Calculated properties

orthorhombic IrCeGe₂ in #63; r2SCAN meta-GGA; maximum local magnetic moment 0.92 μB; abs(P(E_F)) 0.0 %
tetragonal MoMnO₄ in #88; r2SCAN+U; maximum local magnetic moment 4.37 μB; volume magnetization μ_0M 0.00 T; energy change from FM to the most stable non-FM ordering -3 meV per magnetic atom
ScCrC2 in Pmmn; r2SCAN meta-GGA; maximum local magnetic moment 1.20 μB; volume magnetization μ_0M 0.31 T; abs(P(E_F)) 3 %; energy change from FM to the most stable non-FM ordering 4 meV per magnetic atom
Ho3Hg in I-4; r2SCAN meta-GGA (remark: 4f moments left out; the magnetic order is undecided); maximum local magnetic moment 0.11 μB; volume magnetization μ_0M 0.07 T; abs(P(E_F)) 19 %; energy change from FM to the most stable non-FM ordering 14 meV per magnetic atom
tetragonal CoCeSiH in #129; r2SCAN meta-GGA; maximum local magnetic moment 0.74 μB; volume magnetization μ_0M 0.01 T; abs(P(E_F)) 2 %
monoclinic SnMnNa₂Te₄ in #5; r2SCAN+rVV10; maximum local magnetic moment 4.35 μB; volume magnetization μ_0M 0.00 T; energy change from FM to the most stable non-FM ordering -8 meV per magnetic atom
orthorhombic Mn₅O₈ in #44; r2SCAN+U (remark: the magnetic order is undecided); maximum local magnetic moment 4.01 μB; volume magnetization μ_0M 0.71 T; energy change from FM to the most stable non-FM ordering -7 meV per magnetic atom [lab value: Mn5O8 (C2/m): ordered moment = 3.8 μB (for Mn, 9 K, neutron powder diffraction)]
tetragonal Be₃Fe in #139; r2SCAN meta-GGA; maximum local magnetic moment 0.63 μB; volume magnetization μ_0M 0.00 T; energy change from FM to the most stable non-FM ordering -4 meV per magnetic atom